## MgCd4S3Te2 (space group R3m), +3% uniaxial strain along [0001]
DFT (PBEsol) results
cell volume per atom: 28.4 Å^3/atom

## SSe3SiSn2 (space group #9)
HSE06 hybrid DFT results
total energy with respect to the Cm configuration with 56% unlike-atom pairs: -8.608 meV atom⁻¹

## BiSbS3 (space group Cc)
DFT-LDA results
cell volume per atom: 23.5 Å^3/atom

## Al4CuNi2 (space group #166)
vdW-DF results
calculated VBM–CBM gap: 0.00 eV

## RuCo6Ni2 (space group Immm)
MACE-MPA-0 (machine-learned potential) results
cell volume per atom: 11.4 Å^3/atom

## NiS2 (space group #164)
r²SCAN+D3(BJ) results
E_form: -0.40 eV/atom
experiment: NiS2 (Pa-3): formation enthalpy -131.4 kJ/mol (298 K)

## LiTiRhPb (space group F-43m)
rVV10 results
calculated minimum direct band gap: 1.286 eV

## AuGeInS4 (space group #82)
HSE06 hybrid DFT results
E_form: -0.38 eV/atom

## Co2Ga2IrMn2Pd (space group #47)
DFT (PBEsol) results
cell volume per atom: 12.7 Å^3/atom

## CrNi9Sc2 (space group #123)
vdW-DF2 results
net magnetic moment μ: 0.09 Bohr magnetons per atom

## CsRb3Pt2Sb4 (space group Amm2)
HSEsol results
calculated minimum direct band gap: 1.484 eV

## C3NSi2Ti8 (space group #8), +4.5% shear deformation between [001] and [010]
r²SCAN+rVV10 results
D(E) averaged from about 0.4 eV below to about 0.4 eV above EF: 0.438 states/eV per atom
energy difference ΔE with respect to the unstrained lattice: 12.22 meV atom⁻¹
shear stress τ: 6.983 GPa

## B2Co2LaLu2O3 (space group #139)
r²SCAN+rVV10 results
D(E) averaged from about 0.2 eV below to about 0.2 eV above EF: 0.266 states/eV per atom

## CN2O3Ti12 (space group #35), 5 GPa
r²SCAN+rVV10 results
cell volume per atom: 12.0 Å^3/atom

## Heusler Co2MnSi
MS-PBEl results
net magnetic moment μ: 1.25 Bohr magnetons per atom
experiment: saturation moment per atom 1.25 μB (Heusler L2_1, low temperature magnetometry)

## Er3GaO (space group #221)
PBEsol+SOC results
net magnetic moment μ: 1.36 Bohr magnetons per atom